DFT results

BTe (space group Fmm2) by HSE06+D3 -> volume 20.8 Å³/atom
SrPbGeSe4 (space group Ama2) by LDA -> volume 26.6 Å³/atom
zircon-type GdVO4 by PBEsol -> volume 13.6 Å³/atom [measured: volume = 13.63 Å³/atom (diffraction)]
CuGaOSe (space group P3m1), under 5 GPa by PBEsol -> volume 15.7 Å³/atom
UO2Br (space group Cmcm), uniaxial [100] strain of +1.6% by rVV10 -> volume 21.4 Å³/atom [measured: unstrained UO2Br (Cmcm): volume = 20.63 Å³/atom (diffraction)]
Zr6CuZn (space group Pm-3) by r2SCAN -> volume 20.4 Å³/atom
C40 TaSi2 (space group P6422), +1% uniaxial strain along [11-20] by PBEsol -> volume 14.5 Å³/atom [measured: unstrained TaSi2 (P6422): volume = 14.47 Å³/atom (diffraction)]
FeIn2S4 (space group I-4), ε_biax = -1% in the (110) plane by r2SCAN -> volume 24.1 Å³/atom
Ta2V3W (space group R-3m), ε_biax = +2% in the (11-20) plane by HSE06 -> volume 15.7 Å³/atom
Ta2Nb4As3Bi3 (space group Cm), ε_biax = -3% in the (100) plane by PET-OMat-S (machine-learned potential) -> volume 20.2 Å³/atom
TiFeRhGe (space group F-43m) by r2SCAN -> volume 13.3 Å³/atom
Au (space group Fm-3m), +1.2% uniaxial strain along [110] by LDA -> volume 16.9 Å³/atom [measured: unstrained Au (Fm-3m): volume = 16.96 Å³/atom (diffraction)]
Ba3LaCu4 (space group P4/mmm) by PBEsol -> volume 27.2 Å³/atom
Nb4WCr3N4 (space group Amm2), uniaxial [100] strain of +0.5% by r2SCAN -> volume 11.5 Å³/atom
Br (space group I-43m) by HSE06+D3 -> volume 65.7 Å³/atom [measured: Br (Cmce): volume = 32.57 Å³/atom (123 K, diffraction)]
Co7Ir (space group P4/mmm) by SevenNet-0 (machine-learned potential) -> volume 11.2 Å³/atom
Ca2RuPdZn (space group Imm2) by SOGGA11 -> volume 22.3 Å³/atom
Y6Ir3CoNi2Zn3 (space group Imm2), uniaxial [001] strain of -2.25% by PET-MAD-S 1.6 (machine-learned potential) -> volume 18.9 Å³/atom
Ti3Pt2NiSi3 (space group Imm2) by PBEsol -> volume 15.8 Å³/atom
CaPb2Se3 (space group I4/mmm) by MS2 -> volume 27.9 Å³/atom
ZnGa2GeO6 (space group P-6m2) by PBEsol -> volume 10.8 Å³/atom
MnPd9Au2 (space group P4/mmm) by revTPSS -> volume 14.9 Å³/atom
Ga7NP3As3 (space group R3m), under 3 GPa by r2SCAN -> volume 19.4 Å³/atom
hexagonal close-packed Ta by SevenNet-0 (machine-learned potential) -> volume 18.8 Å³/atom [measured: Ta (P-421m): volume = 18.41 Å³/atom (diffraction)]